{"formula": "NbHf2MoC4", "sg": "Cmm2", "xc": "PBE", "cell volume per atom [Å^3/atom]": 12.1}
{"formula": "SnSi2Ge3", "sg": "Imm2", "case": "+0.5% uniaxial strain along [001]", "xc": "optB88-vdW", "cell volume per atom [Å^3/atom]": 24.6}
{"formula": "PbTi2SnO6", "sg": "P4mm, no. 99", "case": "+1.5% isotropic strain within the (110) plane", "xc": "r2SCAN", "cell volume per atom [Å^3/atom]": 13.5}
{"formula": "ordered Zn0.5Hg0.5S0.5Te0.25Se0.25", "sg": "Pm, no. 6", "case": "-1.5% isotropic strain within the (001) plane", "xc": "PBE", "cell volume per atom [Å^3/atom]": 26.3}
{"formula": "SnSi2CGe2", "sg": "P3m1, no. 156", "case": "uniaxial [0001] strain of -3%", "xc": "PBEsol", "cell volume per atom [Å^3/atom]": 19.2}
{"formula": "kesterite Cu2ZnSnS4", "measured": "volume 20.02 Å³/atom (293 K, diffraction)", "xc": "SevenNet-0 (machine-learned potential)", "cell volume per atom [Å^3/atom]": 20.4}
{"formula": "Ge2Si", "sg": "P3m1", "case": "+1.5% biaxial strain in the (0001) plane", "xc": "Tersoff (force field)", "cell volume per atom [Å^3/atom]": 22.2}
{"formula": "Cd2SiMoO7", "sg": "Cm", "xc": "PBEsol", "cell volume per atom [Å^3/atom]": 13.7}
{"formula": "In3Ga2AlP6", "sg": "P3m1, no. 156", "case": "-2.4% isotropic strain within the (0001) plane", "xc": "PET-MAD-S 1.6+D3(BJ) (machine-learned potential)", "cell volume per atom [Å^3/atom]": 21.9}
{"formula": "Sn3SiS2Se6", "sg": "P-3m1", "xc": "PBE+D3(BJ)", "cell volume per atom [Å^3/atom]": 23.6}
{"formula": "SnGe9Si2", "sg": "P3m1", "case": "+2.4% biaxial strain in the (0001) plane", "xc": "PBEsol", "cell volume per atom [Å^3/atom]": 24.2}
{"formula": "Zr3Ge3N8", "sg": "C2, no. 5", "case": "+0.5% isotropic strain within the (100) plane", "xc": "r2SCAN", "cell volume per atom [Å^3/atom]": 12.8}
{"formula": "ordered Cs0.5Rb0.5Cl0.5I0.5", "sg": "P4mm, no. 99", "case": "-3.6% isotropic strain within the (001) plane", "xc": "PBEsol", "cell volume per atom [Å^3/atom]": 45.5}
{"formula": "ordered Sn0.25Si0.75O2", "sg": "C2, no. 5", "case": "-2.4% isotropic strain within the (001) plane", "xc": "MACE-MPA-0 (machine-learned potential)", "cell volume per atom [Å^3/atom]": 16.3}
{"formula": "PtSi", "sg": "Pm-3m, no. 221", "case": "P = 1.5 GPa", "measured": "PtSi (Pnma) at ambient pressure: volume 14.79 Å³/atom (diffraction)", "xc": "PBE", "cell volume per atom [Å^3/atom]": 14.6}
{"formula": "hexagonal-diamond Ge", "measured": "Ge (Fd-3m): volume 22.64 Å³/atom (298 K, diffraction)", "xc": "PBE", "cell volume per atom [Å^3/atom]": 24.0}
{"formula": "TiSi2O6", "sg": "C222, no. 21", "case": "+2.4% isotropic strain within the (100) plane", "xc": "LDA", "cell volume per atom [Å^3/atom]": 15.8}
{"formula": "zinc-blende BP", "case": "uniaxial [111] strain of -1.5%", "measured": "unstrained BP (F-43m): volume 11.68 Å³/atom (diffraction)", "xc": "PET-OMat-S (machine-learned potential)", "cell volume per atom [Å^3/atom]": 11.6}
{"formula": "CoNiSi4", "sg": "P4/mmm, no. 123", "xc": "GFN1-xTB (tight binding)", "cell volume per atom [Å^3/atom]": 14.2}
{"formula": "Ta3SnSe6", "sg": "P63/mcm", "xc": "PBE", "cell volume per atom [Å^3/atom]": 24.4}
{"formula": "AuO2F6", "sg": "P-1", "case": "at 4.5 GPa", "measured": "AuO2F6 (P-1) at ambient pressure: volume 13.27 Å³/atom (diffraction)", "xc": "vdW-DF-C09", "cell volume per atom [Å^3/atom]": 11.1}
{"formula": "NaTlZn2H6", "sg": "P4/mmm, no. 123", "case": "P = 5 GPa", "xc": "LDA", "cell volume per atom [Å^3/atom]": 9.4}
{"formula": "KBiO2", "sg": "R-3m, no. 166", "measured": "KBiO2 (C2/c): volume 18.92 Å³/atom (diffraction)", "xc": "r2SCAN", "cell volume per atom [Å^3/atom]": 17.5}
{"formula": "TiAl12", "sg": "Im-3, no. 204", "xc": "PBEsol", "cell volume per atom [Å^3/atom]": 16.8}